First-principles data

Crystal; Space group; System; Theory; Remark; Result; expt.
MgS; P63mc; -; LAK; -; mh* (harmonic average over directions) 0.871 m_0; -
PtNi3SiGe3; Pm; -1.6% uniaxial strain along [001]; GGA-PBE; -; "distance from platinum to the furthest atom in its first coordination sphere 2.893 Å; strain averaged over the two transverse directions 0.514 %"; -
C6HfTa5; #12; strained +2.25% in shear between [010] and [001]; rev-vdW-DF2; -; DOS near EF (about ±0.4 eV) 0.298 states/eV per atom; -
F6LiNa2Sc; #225; -; PET-MAD-S 1.6 (machine-learned potential); -; mean atomic volume 12.3 Å³ per atom; -
CaZn3O4; P3m1; -; MACE-MPA-0 (machine-learned potential); -; mean atomic volume 13.8 Å³ per atom; -
tetragonal zirconium dihydride; -; -; r²SCAN; -; formation energy from the elements -0.64 eV per atom; formation enthalpy = -165 kJ/mol (298 K)
cubic perovskite strontium zirconate; -; -; revTPSS; -; mean atomic volume 14.4 Å³ per atom; SrZrO3 (Pnma): volume = 13.79 Å³/atom (diffraction)
Li2NbBiO6; R3; +3.6% biaxial strain in the (0001) plane; GGA-PBEsol; -; "unit cell dimension a 5.533 Å; unit cell dimension c 28.84 Å; ρ 5.366 g/cm^3; mean nearest-neighbour (NN) spacing 1.993 Å; minimum first-shell coordination distance d_min of Nb 1.853 Å; distance from niobium to the furthest atom in its first coordination sphere 1.888 Å"; -
O5TiW; #31; -; PET-OMat-S (machine-learned potential); -; mean atomic volume 13.6 Å³ per atom; -
Sc4InN5; R-3m; +2% biaxial strain in the (0001) plane, other dimensions held; LDA; -; electron band mass 0.38 m_0; -
HgS2Te2Zn3; #156; ε_biax = -2% in the (0001) plane; GGA-PBEsol; -; perpendicular strain ε⊥ along the (0001) normal 1.332 %; -
AgCuAl6; P4/mmm; -; PET-OMAD-S (machine-learned potential); -; c44 30.04 GPa; -
lithium indium oxide; #123; at a pressure of 15 GPa; rev-vdW-DF2; -; volumetric change -8.646 %; -
NaCl-type cesium fluoride; -; ε_biax = +1% in the (001) plane; GGA-PBE; without LO-TO splitting; highest Γ-point phonon frequency 110 cm-1; CsF (Fm-3m): highest zone-centre phonon = 127 cm⁻¹ (film, far-infrared transmission)
FeCoB2; Pmn21; -; GGA-PBE; -; magnetic moment per atom 0.27 μB/atom; -
Si4Sn; #8; -; GGA-PBE; -; "unit cell dimension a 13.35 Å; unit-cell edge length b 4.021 Å; unit cell dimension c 9.857 Å; ρ 3.326 g/cm^3; mean nearest-neighbour (NN) spacing 2.409 Å; ∠(a, c) of the conventional cell 119.3 °"; -
Ge2Pb2Y; #164; -; GGA-PBE; -; ρλ along the c-axis 21.75 10⁻¹⁶ Ω m²; -
c-boron arsenide; -; -; revPBE; doubtful: it includes the strain energy of another functional's geometry; formation energy from the elements -0.03 eV per atom; -
Hg2SSe; #156; ε_biax = -2.4% in the (0001) plane; PET-MAD-S 1.6 (machine-learned potential); without LO-TO splitting; highest Γ-point phonon frequency 255 cm-1; -
Br6Rb2W; #225; -; GGA-PBE; -; mean atomic volume 34.3 Å³ per atom; volume = 32.06 Å³/atom (diffraction)
FeMn2O6Rb5; #122; -; r²SCAN; -; computed E_CBM − E_VBM over the mesh k-points only (may exceed the true Eg, taken as 0 if below 0.1 eV) 0.67 eV; -
Pr3InN; Pm-3m; -1.6% biaxial strain in the (001) plane; GGA-PBEsol; -; mean atomic volume 22.4 Å³ per atom; unstrained Pr3InN (Pm-3m): volume = 25.14 Å³/atom (diffraction)
Hf2TiNbN4; R3m; -2% biaxial strain in the (0001) plane; GGA-PBEsol; doubtful; energy difference ΔE with respect to the unstrained lattice 13.60 meV atom⁻¹; -
MnNNi3; #123; -; SevenNet-l3i5 (machine-learned potential); -; "VRH shear modulus G 53.35 GPa; VRH-averaged elastic modulus E 139.5 GPa; c11 269.1 GPa; c12 122.7 GPa; c13 34.63 GPa; c33 201.8 GPa"; -